Simulation summary

NdVO4 in I41/amd
functional: PBEsol
mean atomic volume: 14.3 Å^3/atom
experiment: volume 14.39 Å³/atom (diffraction)

orthorhombic BaBr2 in Pnma
functional: r²SCAN+D3
mean atomic volume: 33.8 Å^3/atom
experiment: volume 33.90 Å³/atom (diffraction)